Computed values

Calculations on Ir1 K1 O4 (I4_1/a, No. 88) with r2SCAN yield an atomic volume of 17 Å^3/atom.

Calculations on Rh1 Te4 Zr1 (P-3m1, No. 164) with r2SCAN+rVV10 yield a ΔH_f of -0.7 eV per atom.

With r2SCAN, we obtain for Bi1 O4 Os1 (P-1, No. 2) a calculated band gap of 0.7 eV.

With r2SCAN+rVV10, we obtain for Ag3 Sb2 Sc1 (R-3m, No. 166) a ρ_calc of 7.24 g/cm3, an energy above the lowest-energy combination of other phases of 193 meV atom⁻¹, a cohesive energy (E_coh) of 3.40 eV per atom and an electronic density of states at the Fermi level N(E_F) of 0.24 per eV per atom.

With r2SCAN, we obtain for Au3GaO4 (C2) a ΔH_f of -0.6 eV per atom.

Calculations on the (10-1) facet of F5 Fe1 Mn1 (C2/c, No. 15) with r2SCAN+U yield an IP of 6.8 eV.

With r2SCAN+rVV10, we obtain for Mn3 P4 Ru1 Ti1 (P2_1/m, No. 11) a ΔH_f of -0.7 eV per atom.

With r2SCAN, we obtain for CoNbN2 (P63mc) a ρ_calc of 6.89 g/cm3, an energy above the lowest-energy combination of other phases of 168 meV atom⁻¹, a cohesive energy (E_coh) of 5.73 eV per atom and an electronic density of states at the Fermi level N(E_F) of 0.17 per eV per atom.

With r2SCAN, we obtain for CsNaLiYBi2 (Pmmn) a magnetic moment per atom of 0.0 μ_B/atom.

Calculations on O5 Si2 Ti1 (C2/m, No. 12) with r2SCAN+U yield a ΔH_f of -2.9 eV per atom.

With rev-vdW-DF2, we obtain for sulfur (S) (R-3m, No. 166) an atomic volume of 24 Å^3/atom. Experimentally, S (Fddd) has a volume of 25.78 Å³/atom (diffraction).

Calculations on Co1 O5 Sr2 Y1 (P-1, No. 2) with r2SCAN+U yield a magnetic moment per atom of 0.0 μ_B/atom.

With r2SCAN+U, we obtain for MnOF (Pmn21) a ΔH_f of -2.3 eV per atom.

Calculations on Ba1 Ni2 O3 (I4_1/amd, No. 141) with r2SCAN+U yield an atomic volume of 13 Å^3/atom.

With r2SCAN, we obtain for Al1 Be2 N1 O2 (Cmc2_1, No. 36) an atomic volume of 8 Å^3/atom.

Calculations on Mo3 V5 Zr4 (P-6m2, No. 187) with PBEsol yield a compression modulus of 171 GPa.

Calculations on NbO(PO4) (P41212) with r2SCAN yield a magnetic moment per atom of 0.0 μ_B/atom.

With r2SCAN, we obtain for Ni2TaGa (Fm-3m) an atomic volume of 13 Å^3/atom. In experiments on it, the volume is 13.05 Å³/atom (diffraction).

Calculations on In1 Mn2 Mo1 (Fm-3m, No. 225) with PBEsol yield a compression modulus of 146 GPa.

With r2SCAN+rVV10, we obtain for Y2ZrGeTe6 (C2/m) a magnetic moment per atom of 0.0 μ_B/atom.

Calculations on Zr2Te5 (Pmma) with r2SCAN+rVV10 yield a magnetic moment per atom of 0.0 μ_B/atom.

Calculations on Zr3MoN5 (P2/m) with r2SCAN yield a ρ_calc of 6.95 g/cm3, an energy above the lowest-energy combination of other phases of 33 meV atom⁻¹, a cohesive energy (E_coh) of 6.68 eV per atom and an electronic density of states at the Fermi level N(E_F) of 0.07 per eV per atom.

Calculations on Co3 In3 P4 (Cmc2_1, No. 36) with r2SCAN+rVV10 yield a ρ_calc of 6.52 g/cm3, an energy above the lowest-energy combination of other phases of 172 meV atom⁻¹, a cohesive energy (E_coh) of 3.93 eV per atom and an electronic density of states at the Fermi level N(E_F) of 0.45 per eV per atom.

Calculations on the (112) surface of MoFe3Al6Si2 (P4/nmm) with r2SCAN yield a workfunction of 4.6 eV.

Calculations on RuCuZn2 (Cmcm) with r2SCAN yield a compression modulus of 169 GPa.

Calculations on manganese(II) bromide (MnBr2) (R-3, No. 148) with r2SCAN+U+rVV10 (remark: the magnetic order is undecided) yield a magnetic moment per atom of 0.6 μ_B/atom.

With r2SCAN, we obtain for Ca3 La2 N4 (C2/m, No. 12) a ΔH_f of -1.2 eV per atom.

Calculations on Mg3Co4Ge3 (P4/nmm) with r2SCAN yield a calculated band gap of 0.0 eV.

Calculations on Fe2 Pd1 S4 (R-3m, No. 166) with r2SCAN+rVV10 (remark: the magnetic order is undecided) yield a magnetic moment per atom of 0.6 μ_B/atom.

With diffusion Monte Carlo on cohesion (with LDA's fixed nodes), we obtain for sapphire (alumina) a DMC atomization energy per atom of 6.48 eV per atom. Measurements on Al2O3 (R-3c) find a cohesive energy of 3052 kJ/mol (α, 0 K, from formation enthalpies).

Calculations on CaCoN (P42/mmc) with PBEsol yield a compression modulus of 117 GPa.

With r2SCAN+rVV10, we obtain for Hg5Ge8Bi7 (P21/m) (no spin) an atomic volume of 28 Å^3/atom.